DFT results

According to HSE12, tetragonal BaNdN [P4/nmm] has a magnetic moment per atom of 1.0 μB/atom.
At the PBEsol level, tetragonal Ti4NbCo3 [P4/mmm] shows a magnetic moment per atom of 0.2 μB/atom.
According to PBEsol, cubic Mn2CoIn [F-43m] (remark: not the ground state) has a magnetic moment per atom of 1.9 μB/atom. When it is measured, the saturation moment per atom is 0.475 μB (polycrystal, 5 K, SQUID).
According to HSE06, cubic TiIrCoIn [F-43m] has a magnetic moment per atom of 0.2 μB/atom.
At the PBEsol level, tetragonal CoCu8 [I4/mmm] shows a magnetic moment per atom of 0.1 μB/atom.
According to r²SCAN, tetragonal CoPdNi2N [P4/mmm] (remark: not the ground state) has a magnetic moment per atom of 0.1 μB/atom.
According to HSE06, tetragonal dicobalt boride [I4/mcm] has a magnetic moment per atom of 1.0 μB/atom. Experiment gives Co2B (I4/mcm) a saturation moment per atom of 0.5222 μB (single crystal, easy-axis spontaneous magnetization from Arrott-Belov plots).
According to DD-RSH-CAM, monoclinic Sr2MnPbTe4 [P2/m] has a magnetic moment per atom of 0.6 μB/atom.
According to rVV10, VTe2 [P63mc] has a magnetic moment per atom of 0.4 μB/atom.
At the LAK level, tetragonal Ti3Cu2Zn [P4/mmm] (at the lattice parameters of Sc3Cu2Zn) shows a magnetic moment per atom of 0.5 μB/atom.
At the MGGAC level, tetragonal gadolinium vanadate [P4/nbm] (under uniaxial strain of -2% in the [110] direction) shows a magnetic moment per atom of 1.2 μB/atom.
According to vdW-DF-cx, tetragonal CoNiMn2 [P4/mmm] has a magnetic moment per atom of 2.2 μB/atom.